Computed values

crystal, symmetry, system, functional, E_form [eV per atom], observed
Ca3Ti4F22, "P2, No. 3", -, r2SCAN+U, -3.8, -
Li2TaIr4Al, "P4/mmm, No. 123", -, PBE, -0.6, -
NaLiSnS2, P4/nmm, -, HSEsol, -0.9, -
Ce3Si5, P-62m, -, r2SCAN, -0.7, -
WSe2, "P-6m2, No. 187", -, r2SCAN+D4, -0.6, WSe2 (P63/mmc): formation enthalpy -190 kJ/mol (at 298 K)
TaRuP, P-62m, no spin, r2SCAN, -0.8, -
LaRhSb, "Pnma, No. 62", -, r2SCAN, -1.1, -
Ca2SiB2O7, P21, -, HSE06, -2.9, -
Ca3TlAs, "Cmcm, No. 63", -, r2SCAN, -0.8, -
Fe4PtP, "P-3m1, No. 164", -, r2SCAN, -0.1, -
La2NiTcO6, "P21/c, No. 14", -, r2SCAN+U, -2.8, -
Zr2OsTe2, "P63/mmc, No. 194", -, r2SCAN+rVV10, -0.4, -